DFT results

crystal	symmetry	case	method	remark	formation energy per atom [eV atom⁻¹]	experimental value
monoclinic W3MoSe2Te6	Pm	-	rev-vdW-DF2	-	-0.23	-
hexagonal GeSiO4	P-6m2	-	DFT-PBEsol	doubtful: it includes the strain energy of another functional's geometry	-2.17	-
trigonal VTa intermetallic	P-3m1	-	DFT (r2SCAN)	-	0.38	-
trigonal hafnium tantalum niobium carbide HfTaNbC3	P3m1	-	MS2	doubtful: it includes the strain energy of another functional's geometry	-0.74	-
cubic Ti6NiZn intermetallic	Pm-3	-	DFT-PBEsol	-	-0.17	-
monoclinic CdHgCl2Br2	P2_1/m	P21/m chemical order, 0% hetero-pairs	DFT (LDA)	doubtful: it includes the strain energy of another functional's geometry	-0.94	-
Sc2InGaSe6	P-6m2	-	TPSS	-	-0.98	-
rhombohedral Si5C3Ge2	R3m	-	PET-MAD-S 1.6 (machine-learned potential)	-	0.25	-
β-Si3N4	-	initial space group P63/m	DFT (r2SCAN)	-	-1.28	formation enthalpy = -828 kJ/mol (powder, 298.15 K, fluorine combustion calorimetry)
rhombohedral scandium indium oxide ScIn3O6	R3	-	LAK	doubtful: it includes the strain energy of another functional's geometry	-2.45	-
Sc3Ga2AlN6	Cm	-	SevenNet-l3i5+D3(BJ) (machine-learned potential)	-	-1.29	-
monoclinic titanium platinum palladium silicide TiPtPd2Si4	Pm	-	DFT-PBEsol	-	-0.60	-